crystal; symmetry; measured; method; volume [Å³ per atom]
Sn₃ZnO₄; No. 6; -; rVV10; 19.3
SrCaSnPbTe₄; No. 10; -; PBEsol; 33.2
FeCo4; I4/m; -; r²SCAN; 11.1
CuAgCdGeTe₄; No. 5; -; r²SCAN; 30.2
BeMg₂TeSeS; No. 8; -; PBEsol; 23.6
Rb2K2HClBr2; P2/m; -; r²SCAN; 34.9
Mg₂La₂ZnCdIn₂; No. 115; -; PBEsol; 24.4
Rh₄CuAg₄; No. 44; -; PBEsol; 14.6
CoPt4Ni4; I4/mmm; -; EAM (force field); 12.4
Zr₂Co; No. 140; volume = 18.62 Å³/atom (diffraction); PET-OMat-S (machine-learned potential); 18.5
Na₃Ag₂AuC₆; No. 12; -; HSEsol; 18.2
Ru₂RhAl₃; No. 123; -; r²SCAN+D3(BJ); 13.1
RhPt₂Ge₄; No. 12; -; r²SCAN; 16.8
Pt₅Ge; No. 12; -; r²SCAN; 15.3
SrHN; Cmcm; -; r²SCAN; 15.0
CdIn₄As₄Se; No. 160; -; HSE06; 28.6